Simulation summary

Formula; Symmetry; System; Theory; Remark; Result; experimental value
cubic AuAt; F-43m; -; HSE06 hybrid DFT; -; "isotropic aggregate V_P 2.227 km s⁻¹; transverse sound velocity v_t of the polycrystalline aggregate 0.896 km s⁻¹; θ_D from the mean sound velocity 90.66 K"; -
orthorhombic Al3Ga2P3As2; Imm2; -; PET-OMat-S (machine-learned potential); -; "Voigt–Reuss–Hill shear modulus 44.11 GPa; E_Hill 110.1 GPa; isotropic Poisson ratio (VRH) 0.247; theoretical Vickers hardness (H_v, empirical model) 6.661 GPa; isotropic aggregate V_P 6.118 km s⁻¹; transverse sound velocity v_t of the polycrystalline aggregate 3.544 km s⁻¹"; -
orthorhombic NaHClF; Pmn21; -; r²SCAN+D3(BJ)-ATM; -; "relative permittivity ε_r (electronic contribution, averaged over directions) 2.168; zero-frequency electronic refractive index (directional average) 1.473"; -
hexagonal Ga2TeSe; P-6m2; -; DD-RSH-CAM; -; calculated minimum direct band gap 1.240 eV; GaTe0.5Se0.5 (alloy, monoclinic, C2/m): band gap 1.8 eV (nanostructure, photoluminescence)
Mg3AlGaSe6; R3m; -; MACE-MPA-0 (machine-learned potential); without LO-TO splitting; highest-frequency Γ mode without LO–TO splitting 332 cm⁻¹; -
tetragonal AlGa3N4; I-42m; -1.5% axial strain in the [001] direction; r2SCAN meta-GGA; -; "unit-cell parameter a 4.496 Å; unit-cell parameter c 8.802 Å; crystal density 5.454 g/cm³; ⟨d_NN⟩ 1.909 Å; shortest center-to-vertex distance in the Al coordination polyhedron 1.884 Å; longest Al–neighbour distance in the first coordination sphere 1.884 Å"; -
HgZn3SeTe3; Pmm2; +3.38% shear strain between [100] and [010]; DFT-LDA; -; calculated minimum direct band gap 0.389 eV; -
hexagonal MoCaN2; P63/mmc; -; PET-MAD-S 1.6+D3(BJ) (machine-learned potential); -; B_0 223 GPa; -
trigonal Al3Pt2; P-3m1; -; SCAN; -; average DOS within approximately ±0.2 eV of the Fermi level 0.167 states/eV per atom; -
tetragonal Hg4CdTe5; I-4m2; -; r2SCAN meta-GGA; doubtful: two programs disagree under PBEsol; "directionally averaged lattice thermal conductivity κ_L at 300 K 0.771 W/(m K); phonon thermal conductivity perpendicular to the c-axis at 300 K 0.812 W/(m K); κ_l,avg (300 K, no isotope scattering) 0.772 W/(m K)"; -
orthorhombic GaZn2CuSr; Imm2; -; OFR2; -; E_f -0.26 eV atom⁻¹; -
monoclinic SrEuSb2As2; Pm; -; MACE-MPA-0 (machine-learned potential); -; "Voigt–Reuss–Hill shear modulus 19.66 GPa; E_Hill 49.58 GPa; isotropic Poisson ratio (VRH) 0.261; isotropic aggregate V_P 3.123 km s⁻¹; transverse sound velocity v_t of the polycrystalline aggregate 1.777 km s⁻¹; θ_D from the mean sound velocity 193.4 K"; -
wurtzite InP; -; (10-10) biaxial strain, ε = -3%; GW (G0W0 from r²SCAN); -; calculated minimum direct band gap 1.574 eV; InP (P63mc): band gap 1.42 eV (nanostructure, 300 K, photoluminescence)
hexagonal ZnBaOTe; P63mc; -; SCAN; -; calculated electronic band gap 2.37 eV; -
orthorhombic AlGa2Mn3; Cmmm; -; PET-OMat-S (machine-learned potential); -; "Voigt–Reuss–Hill shear modulus 72.63 GPa; E_Hill 179.7 GPa; isotropic Poisson ratio (VRH) 0.237; isotropic aggregate V_P 5.527 km s⁻¹; transverse sound velocity v_t of the polycrystalline aggregate 3.246 km s⁻¹; θ_D from the mean sound velocity 452.1 K"; -
orthorhombic Nb; Fddd; (010) biaxial strain, ε = -0.75%; MGGAC; -; "average DOS within approximately ±0.2 eV of the Fermi level 1.023 states/eV per atom; average v_F 5.955 10⁵ m/s"; -
cubic ZnPtHfMg; F-43m; (001) biaxial strain, ε = -0.75%; MACE-MPA-0 (machine-learned potential); -; lowest q = 0 optical phonon frequency ν_opt (minus sign if imaginary) 90.02 cm⁻¹; -
cubic Cu3P; Pm-3m; -; rev-vdW-DF2; -; volume 21.3 A^3/atom; Cu3P (P63cm): volume 12.61 Å³/atom (diffraction)
tetragonal LaBaS2F; P4/nmm; (100) biaxial strain, ε = +1%; PBEsol+D3(BJ); -; volume 24.8 A^3/atom; -
tetragonal CoFe2; I4/mmm; pressure: 16 GPa; r²SCAN+rVV10; -; "average DOS within approximately ±0.2 eV of the Fermi level 0.386 states/eV per atom; average v_F 5.630 10⁵ m/s; spin polarisation in the vicinity of the Fermi level -31.70 %; highest spin magnetic moment among all atomic sites 2.836 Bohr magnetons"; -
ZrSn2S3Se3; P3m1; +1.5% uniaxial strain along [11-20]; rVV10; -; volume 25.2 A^3/atom; -
B20 RuGe; P213; -; r2SCAN meta-GGA; without LO-TO splitting; highest-frequency Γ mode without LO–TO splitting 299 cm⁻¹; -
hexagonal SrBa; P63/mmc; -; WC; -; E_f 0.01 eV atom⁻¹; -
rhombohedral ZnNiIrSr; R3m; -; DFT (PBEsol); -; volume 19.8 A^3/atom; -
monoclinic Ti2NiHfSi4; Pm; -; DFT (PBEsol); -; θ_D from the mean sound velocity 412.3 K; -
PoGa2Te4; I4/m; -; r2SCAN meta-GGA; -; E_f -0.33 eV atom⁻¹; -
GeSi9C2; Pmm2; +1.6% uniaxial strain along [100]; GFN1-xTB (tight binding); -; volume 18.1 A^3/atom; -
tetragonal Ba2OTe; P4/nmm; [001]–[100] shear strain: +3%; CAM-B3LYP; -; calculated electronic band gap 5.39 eV; unstrained Ba2OTe (P4/nmm): optical gap 3.0 eV (approximate value)
cubic BaSr3S4; Pm-3m; -; r²SCAN+D4+SOC; -; hole conductivity effective mass (directional harmonic mean) 0.584 m_e; -
monoclinic SnRbSe2F; P21/m; -; GW (G0W0 from r²SCAN); -; calculated electronic band gap 2.30 eV; -
tetragonal MoNbTi3Si3; P4mm; -; r2SCAN meta-GGA; -; "crystal density 5.641 g/cm³; ⟨d_NN⟩ 2.629 Å; unit-cell parameter a 3.702 Å; unit-cell parameter c 8.949 Å; avg. NN distance at the Si site (12 neighbors) 2.809 Å"; -
rhombohedral Cd3MgS2Se2; R3m; -; WC; -; E_f -0.79 eV atom⁻¹; -